Calculated properties

Task: estimate the vdW-DF-cx result for ZnSi (zinc silicide) (space group R3̄m, rhombohedral) (remark: doubtful).
Answer: average band velocity magnitude at E_F 11.31 10⁵ m/s

As measured, MgTiO3 (R-3) has a volume of 10.25 Å³/atom (diffraction).
Task: estimate the optPBE-vdW result for lithium niobate-type magnesium metatitanate.
Answer: atomic volume 11 Å^3/atom

Task: estimate the HSE result for the Ag-Al compound Ag₄Al₃ (space group Immm, orthorhombic).
Answer: D(E) averaged from about 0.2 eV below to about 0.2 eV above E_F 0.233 states/eV per atom

Q: What does r²SCAN give for HfZrCr4 (space group F-43m)?
A: The ΔH_f is 0.1 eV/atom.

Q: What does mTASK give for YHfNO₂ (space group I2₁2₁2₁, orthorhombic) (using the ScHfNO₂ cell parameters)?
A: The calculated VBM–CBM gap is 3.6 eV.

Q: What does DFT-LDA give for WV₂S₂Se₄ (space group Cm, monoclinic) (remark: doubtful: it includes the strain energy of another functional's geometry)?
A: The ΔH_f is -0.8 eV/atom.

Q: What does r²SCAN give for Ga₄BAs₃Sb₂ (space group R3m, rhombohedral)?
A: The wavenumber of the lowest-lying optical phonon at the Brillouin zone centre (negative if imaginary) is 39.49 cm-1.

Q: What does TM give for the Mg-Pd-Al compound Mg₆Pd₂Al (space group P3̄m1, trigonal)?
A: The atomic volume is 18 Å^3/atom.

Q: What does PET-OMAD-S (machine-learned potential) give for NaBiSSe (space group R3m)?
A: The arithmetic mean of the Voigt and Reuss shear moduli is 23.86 GPa, the VRH Young's modulus is 58.89 GPa, the elastic constant C11 is 74.16 GPa, the elastic constant C12 is 22.19 GPa, the elastic constant C13 is 21.82 GPa and the elastic constant C33 is 55.51 GPa.

Task: estimate the PET-OMAD-S (machine-learned potential) result for Mg₂BeHgZn₂Te₃S₃ (space group P1, triclinic).
Answer: speed of sound (shear waves, polycrystal) 2.063 km/s and Debye characteristic temperature from elastic data 237.2 K

Task: estimate the PET-OMat-S+D3(BJ) (machine-learned potential) result for In₃GaAlSb₅ (indium gallium aluminum antimonide) (space group Cm, monoclinic).
Answer: Debye characteristic temperature from elastic data 203.9 K

Task: estimate the AM05 result for InGa2Al3Sb6 (space group P3m1) (+1% biaxial strain in the (11-20) plane).
Answer: total energy per atom referenced to zero strain 1.696 meV/atom and average in-plane stress (tensile positive) 0.889 GPa